Compound	Space group	measured	Functional	Volume per atom [A^3/atom]
Sn$_7$MoO$_{16}$	No. 2	-	r²SCANh	10.9
monazite-type PrVO$_4$	-	-	r2SCAN	13.6
Sc$_2$Mo	No. 67	-	r2SCAN	21.2
CdI2-type GeI2	P-3m1	GeI2 (P-6m2): volume = 32.94 Å³/atom (diffraction)	rev-vdW-DF2	35.7
Ni$_2$PtSi	No. 140	-	r2SCAN	11.9
MgBe$_4$Te$_5$	No. 119	-	r²SCAN+rVV10	24.4
Ba$_2$Sn$_3$S$_8$	No. 12	-	r2SCAN	27.8
Pd5GeBi	P4/mmm	-	r2SCAN	16.8
Zn$_4$TeS$_3$	No. 31	-	r²SCAN+rVV10	21.3
Rb$_2$Sn$_2$O$_3$	No. 166	volume = 23.07 Å³/atom (diffraction)	HSE06+D3	22.0
TaReSi	No. 62	-	r2SCAN	15.1
BiIrSe	P213	-	r2SCAN	21.3